First-principles data

Task: estimate the PET-OMAD-S (machine-learned potential) result for CV2 (P-3m1) (-1% biaxial strain in the (11-20) plane).
Answer: volume per atom 10.4 Å3/atom
Measurements on unstrained CV2 (Pbcn) find a volume of 10.99 Å³/atom (diffraction).

Q: What does r2SCAN give for MnPd₈ (I4/mmm, No. 139) (-1.5% biaxial strain in the (110) plane)?
A: The volume per atom is 14.8 Å3/atom.

Task: estimate the PBEsol result for Au₅CuIn₂ (Pmm2, No. 25).
Answer: volume per atom 17.3 Å3/atom

Task: estimate the r²SCAN+D3(BJ) result for S₂Se₂Te₂W₃ (P3m1, No. 156) (P3m1 order with 8% unlike pairs).
Answer: volume per atom 21.7 Å3/atom

Task: estimate the PBEsol result for Sc2GaSb (Cmcm).
Answer: volume per atom 22.0 Å3/atom

Q: What does PBEsol give for Fe₇Pt (Cmmm, No. 65) (-2% biaxial strain in the (010) plane)?
A: The volume per atom is 11.4 Å3/atom.

Q: What does r2SCAN give for InLiNiZr (P4/nmm, No. 129)?
A: The volume per atom is 17.0 Å3/atom.

Task: estimate the PBEsol result for Ba₂CoO₂S₂Zn (P3m1, No. 156) (+2.4% biaxial strain in the (0001) plane).
Answer: volume per atom 20.7 Å3/atom

Q: What does r²SCAN+D3(BJ) give for Pt₂S₂Se₄Ti (Cm, No. 8)?
A: The volume per atom is 20.8 Å3/atom.

Q: What does EAM (force field) give for TaW₇ (P4/mmm, No. 123)?
A: The volume per atom is 16.1 Å3/atom.

Q: What does HSE06 give for KRhSe₂ (R3̄m, No. 166)?
A: The volume per atom is 22.7 Å3/atom.

Task: estimate the HSE06 result for AuCl₄Ga (I4̄, No. 82).
Answer: volume per atom 30.7 Å3/atom

Q: What does MACE-MPA-0 (machine-learned potential) give for Cd3CaO4 (Cmmm)?
A: The volume per atom is 13.7 Å3/atom.

Task: estimate the LDA result for Ge₂NiZr (P4/nmm, No. 129).
Answer: volume per atom 15.5 Å3/atom

Q: What does PET-OMat-S+D3(BJ) (machine-learned potential) give for BaFeSeO6 (P312)?
A: The volume per atom is 14.2 Å3/atom.

Task: estimate the MACE-MPA-0 (machine-learned potential) result for FeRu₆W (P4/mmm, No. 123) (remark: not the ground state).
Answer: volume per atom 14.1 Å3/atom

Task: estimate the r2SCAN result for Ni₃PSr₄ (Pmm2, No. 25).
Answer: volume per atom 25.8 Å3/atom

Task: estimate the SevenNet-0+D3(BJ) (machine-learned potential) result for C₂H₉N₄O₄As (Cc, No. 9).
Answer: volume per atom 9.4 Å3/atom

Task: estimate the r2SCAN result for Y2Pt3PdCd2 (P3m1).
Answer: volume per atom 20.0 Å3/atom

Task: estimate the LDA result for L10 FeNi (P4/mmm, No. 123).
Answer: volume per atom 10.3 Å3/atom
In experiments on it, the volume is 11.49 Å³/atom (diffraction).

Q: What does r²SCAN+D3(BJ) give for TiBr2Cl (Amm2)?
A: The volume per atom is 26.7 Å3/atom.

Q: What does PET-OMAD-S (machine-learned potential) give for CuMgRuTa (P4₂22, No. 93)?
A: The volume per atom is 15.0 Å3/atom.

Q: What does rev-vdW-DF2 give for TaW2S6 (Cm) (+0.8% uniaxial strain along [010])?
A: The volume per atom is 18.3 Å3/atom.

Task: estimate the SevenNet-l3i5 (machine-learned potential) result for Pt4CoCu5 (C2/m).
Answer: volume per atom 13.3 Å3/atom